First-principles data

S₃O₄ [Pmmm] by PBE+D3(BJ) → average volume per atom 16.4 Å³ per atom
cadmoselite (CdSe) by PBEsol → average volume per atom 28.0 Å³ per atom [observed: volume = 28.05 Å³/atom (diffraction)]
Cd₂NF [R-3m], uniaxial strain ∥ [0001]: +0.5% by PET-OMat-S (machine-learned potential) → average volume per atom 15.3 Å³ per atom
Sc₂GeSiO₇ [Cm], -0.8% equibiaxial strain in (001) by rigid-ion Morse (force field) → average volume per atom 12.0 Å³ per atom
TiTaSi [P3₂12] by PET-OMat-S (machine-learned potential) → average volume per atom 16.0 Å³ per atom
ZnHgSeTe [R3m], -1% equibiaxial strain in (10-10) by PBEsol → average volume per atom 28.1 Å³ per atom
indite (In₂FeS₄), uniaxial strain ∥ [001]: +1.2% by PBEsol → average volume per atom 20.7 Å³ per atom
V2Se5 [I4/mmm], at 2 GPa by PBE → average volume per atom 33.2 Å³ per atom